First-principles data

PBE predicts that I3 Lu2 S2 Tl1 (Imm2) has an E_form of -1.45 eV per atom.

r2SCAN gives NaClO4 (P-43m) an E_form of -0.59 eV per atom. Experiment gives NaClO4 (Cmcm) a formation enthalpy of -383 kJ/mol (at 298 K, by solution calorimetry).

PBE gives edgarbaileyite (Hg6Si2O7) an E_form of -1.26 eV per atom.

r2SCAN+rVV10 gives CsTcCl3 (P63/mmc) an E_form of -1.38 eV per atom.

PBE gives Cl1 Lu1 Se1 (P21/c) an E_form of -1.93 eV per atom.

r2SCAN gives Fe3 Li8 N6 (Ibam) an E_form of -0.49 eV per atom.

r2SCAN+rVV10 predicts that Li5 P1 S1 (P63/mmc) has an E_form of -1.08 eV per atom.

PBE gives Ac2GeCl2 (P-3m1) an E_form of -1.70 eV per atom.

r2SCAN predicts that KBaTaS4 (I-4) has an E_form of -1.60 eV per atom.

r2SCAN gives As2 Cl3 F3 (P1) an E_form of -1.52 eV per atom.

r2SCAN+U predicts that Fe1 Mn3 O8 (Cmmm) has an E_form of -1.67 eV per atom.

r2SCAN predicts that Ga2 Ni2 O5 (C2/m) has an E_form of -1.67 eV per atom.

r2SCAN+U gives Mn2O(CO3) (Cc) an E_form of -1.78 eV per atom.

r2SCAN predicts that double perovskite Ba2YBiO6 (Fm-3m) has an E_form of -2.67 eV per atom.

r2SCAN gives Li2SrSiS4 (I-42m) an E_form of -1.58 eV per atom.

HSE06 gives Ca3MgSe4 (I4/mmm) an E_form of -1.98 eV per atom.

r2SCAN+rVV10 predicts that Cl6 Nb1 Te2 (C2/m) has an E_form of -1.16 eV per atom.

r2SCAN gives Al1 Mn3 O6 (Pna21) an E_form of -2.34 eV per atom.

r2SCAN gives LiMg3Mn2Te6 (P-4m2) an E_form of -0.81 eV per atom.

r2SCAN+rVV10 gives Cs2 O3 Te1 W1 (Cmc21) an E_form of -1.95 eV per atom.

r2SCAN predicts that Eu1 P1 Sn1 (P4/nmm) has an E_form of -0.95 eV per atom.

r2SCAN gives Al3 Gd1 (R-3m) an E_form of -0.44 eV per atom.

r2SCAN+D3 predicts that Ca4 I5 Sb1 (Cmmm) has an E_form of -1.71 eV per atom.

PBE predicts that InVO4-III has an E_form of -2.05 eV per atom.